Simulation summary

Formula	Space group	System	Theory	Remark	Result	experimental value
Cs3Ag2I	P4/mmm	-	DFT (LDA)	doubtful: it relaxed to a cell whose proportions differ from the given one's by over 8%	modulus of rigidity (Hill average) 7.89 GPa; Young's modulus E in the Hill approximation 19.84 GPa; elastic stiffness constant C11 22.38 GPa; elastic stiffness constant C12 11.63 GPa; elastic stiffness constant C13 7.13 GPa; elastic stiffness constant C33 25.95 GPa	-
Ti2TaWN4	I4/mmm	-	DFT-PBEsol	-	compression modulus 341 GPa	-
eta-Mn3N2	I4/mmm	-2.4% uniaxial strain along [001]	r2SCAN+rVV10	-	density of states within about 0.4 eV of the Fermi energy 0.320 states/eV per atom; maximum spin magnetic moment on a single atom 3.456 μB	unstrained Mn3N2 (I4/mmm): ordered moment = 3.4 μB (for Mn, 11 K, neutron powder diffraction)
cubic Al2Pd	Fm-3m	+3.6% biaxial strain in the (001) plane, other dimensions held	DFT-PBEsol	without LO-TO splitting	ω_max(Γ) 267 1/cm	-
tetragonal Pd3Ti2Mg	P4/mmm	-	DFT (LDA)	doubtful: it includes the strain energy of another functional's geometry	ΔEf -0.60 eV atom⁻¹	-
tetragonal Rh2TaMg	I4/mmm	-	HISS	-	density of states within about 0.2 eV of the Fermi energy 0.234 states/eV per atom; Fermi-surface average of vF 7.729 10⁵ m/s	-
CoNbO3	R-3	-	DFT-HSE06	-	magnetization M 0.00 Bohr magnetons per atom	-
orthorhombic Al5As3O3	Pmm2	-	SevenNet-0 (machine-learned potential)	without LO-TO splitting	ω_max(Γ) 891 1/cm	-
orthorhombic InCd2KSe2S2	Fmm2	-	DFT-PBEsol	without LO-TO splitting	ω_max(Γ) 317 1/cm	-
trigonal Sn2CuAuPd	P3m1	-	r2SCAN+rVV10	-	ΔEf -0.18 eV atom⁻¹	-
C49 HfSi2	Cmcm	at 16 GPa	MACE-MPA-0 (machine-learned potential)	-	mean atomic volume 14.8 Å³/atom	HfSi2 (Cmcm) at ambient pressure: volume = 16.23 Å³/atom (diffraction)
Ti4Pt4Sn3Si	P-43m	-	LAK	-	electron band mass 0.77 m_e	-
ZrTiNi2Cu2In2	P-4m2	-	DFT-PBEsol	without LO-TO splitting	ω_max(Γ) 238 1/cm	-
orthorhombic Ga2STe2	Imm2	at 6 GPa	DFT-PBEsol	doubtful	static dielectric constant κ 15.0	-
orthorhombic Al4Pd2YBa	Amm2	-	DFT-PBEsol	-	density of states within about 0.2 eV of the Fermi energy 0.580 states/eV per atom; modulus of rigidity (Hill average) 29.89 GPa; Young's modulus E in the Hill approximation 77.94 GPa; νH 0.304; polycrystalline longitudinal elastic wave velocity vl 4.431 km s⁻¹; transverse sound velocity vt of the polycrystalline aggregate 2.353 km s⁻¹	-
Na2Cu2ZrTe4	C2/m	-	DFT-r2SCAN	without LO-TO splitting	ω_max(Γ) 194 1/cm	-
cubic SnAuHf6	Pm-3	-	DFT-PBEsol	-	compression modulus 129 GPa	-
Y4MgAg	P4/mmm	-	AM05	-	density of states within about 0.2 eV of the Fermi energy 1.655 states/eV per atom	-
SrAcGaO4	I4mm	-	HISS+SOC	-	theoretical min. direct gap 5.582 eV	-
cubic ZnTe	F-43m	+0.5% uniaxial strain along [111]	PET-OMat-S (machine-learned potential)	-	strain energy Es 0.166 meV atom⁻¹; uniaxial stress (tension positive) 0.339 GPa	-
tetragonal TiW2C3	I4/mmm	-	DFT (LDA)	-	density of states within about 0.2 eV of the Fermi energy 0.401 states/eV per atom	-
La3SnO	Pm-3m	+1.6% biaxial strain in the (001) plane, other dimensions held	SevenNet-0 (machine-learned potential)	-	lowest Γ-point phonon frequency excluding acoustic modes (imaginary reported as negative) 30.30 1/cm	-
tetragonal ordered PdIn0.5Al0.5	P4/mmm	-	vdW-DF-cx	doubtful	Fermi-surface average of vF 8.144 10⁵ m/s	-
tetragonal GaCuPt2	P4/mmm	on the lattice of Pt2CuAl	HISS	-	theoretical VBM–CBM gap 0.00 eV	-